As measured, Al0.75Ga0.25N (alloy, wurtzite, P63mc) has a band gap of 5.25 eV (film, 300 K, deep-UV photoluminescence). Within PBEsol, GaAl3N4 (space group P-4m2) (-3.6% biaxial strain in the (110) plane) is found to have a calculated Eg^dir of 3.053 eV.

Within PW91, a two-dimensional crystal of ordered WS0.5Se1.5 (remark: doubtful) is found to have an electron affinity (EA) of 3.42 eV.

Within PET-OMat-S (machine-learned potential), bcc tantalum (ε_biax = +3% in the (110) plane) is found to have an elastic strain energy of 17.61 meV atom⁻¹ and an average in-plane stress (tensile positive) of 5.455 GPa.

Within PBEsol, La2CuHfS6 (space group Fm-3m, cubic) is found to have a theoretical density of 5.633 g/cm^3, an average nearest-neighbour interatomic distance of 2.513 Å, a lattice constant a of 9.435 Å and a ⟨d⟩ from the Hf site to its 6 NNs of 2.427 Å.